Task: estimate the DFT-r2SCAN result for Sc₃ZrO (01-12) [R3m, no. 160].
Answer: surface energy 1.62 J/m2

Task: estimate the DFT-r2SCAN result for BaRu₂Ge₂ [Fddd, no. 70].
Answer: magnetic moment 0.00 μB/atom

Task: estimate the r2SCAN+U result for CrGeO₄ [Cmmm, no. 65].
Answer: formation energy -1.96 eV/atom

Task: estimate the DFT-r2SCAN result for CaRhAl₄Si₂ (101) [P4/mmm, no. 123].
Answer: surface energy 1.18 J/m2

Q: What does r2SCAN+D4 give for rhombohedral Sb2Te3 [R-3m] (temperature: 300)?
A: The lattice thermal conductivity in its best direction at 300 K by the Boltzmann equation in r2SCAN is 1.93 W/(m K), the mean lattice thermal conductivity with one isotope of each element at 300 K by the Boltzmann equation in r2SCAN is 1.50 W/(m K), the share of the heat-carrying phonons' scattering that is by four-phonon collisions at 300 K by the Boltzmann equation in r2SCAN is 8.9 %, the free path beyond which half of the heat is carried at 300 K by the Boltzmann equation in r2SCAN is 15.9 nm, the lattice thermal conductivity along a at 300 K by the Boltzmann equation in r2SCAN is 1.93 W/(m K) and the lattice thermal conductivity along b at 300 K by the Boltzmann equation in r2SCAN is 1.93 W/(m K).
Experimentally, it has a thermal conductivity of 4 W/(m K) (in the basal plane, bulk, approximate).

Q: What does r2SCAN+rVV10 give for SrCu₂Sb₂ [P4/nmm, no. 129]?
A: The calculated band gap is 0.00 eV.
Measurements on it find a band gap of 0 eV (a metal, no gap).

Task: estimate the DFT-r2SCAN result for Fe3B2 [Cmmm].
Answer: magnetic moment 1.44 μB/atom

Q: What does r2SCAN+rVV10 give for ilmenite-type sodium metabismuthate?
A: The lattice thermal conductivity along a at 300 K by the Boltzmann equation in r2SCAN is 6.98 W/(m K), the lattice thermal conductivity along b at 300 K by the Boltzmann equation in r2SCAN is 6.98 W/(m K), the lattice thermal conductivity along c at 300 K by the Boltzmann equation in r2SCAN is 2.78 W/(m K), the free path beyond which half of the heat is carried at 300 K by the Boltzmann equation in r2SCAN is 35.8 nm, the mean lattice thermal conductivity with one isotope of each element at 300 K by the Boltzmann equation in r2SCAN is 5.58 W/(m K) and the share of the heat-carrying phonons' scattering that is by four-phonon collisions at 300 K by the Boltzmann equation in r2SCAN is 7.4 %.

Q: What does DFT-HSE06 give for Mg₂Al₂Se₅ [P-3m1, no. 164]?
A: The calculated band gap is 2.14 eV.

Task: estimate the DFT-r2SCAN result for ZrNbAl6 [P4/mmm].
Answer: formation energy -0.48 eV/atom

Q: What does DFT-r2SCAN give for Rb₂HfO₃ [Pnma, no. 62]?
A: The bulk modulus is 52 GPa.

Q: What does DFT-r2SCAN give for ZrRu₃C [Pm-3m, no. 221]?
A: The density is 9.99 g/cm³, the energy above competing phases is 28 meV/atom, the cohesive energy is 6.80 eV/atom and the states at Fermi level is 0.27 per eV per atom.

Q: What does DFT-r2SCAN give for CsAg(SeO₄)₂ [C2/m, no. 12]?
A: The volume is 16.9 Å³/atom.

Q: What does at 0 K, r2SCAN give for In₃PS₃ [Pmn2₁, no. 31]?
A: The largest clamped Pockels coefficient r is 7.00 pm/V, the largest clamped n³r is 108.6 pm/V and the largest clamped n³r over the permittivity along the field is 7.57 pm/V.

Q: What does DFT-r2SCAN give for Na₂ZnBr₄ (011) [Pnma, no. 62]?
A: The surface energy is 0.23 J/m2.

Q: What does DFT-r2SCAN give for La₃MnFeS₇ (10-10) [P6₃, no. 173]?
A: The ionization potential is 4.79 eV.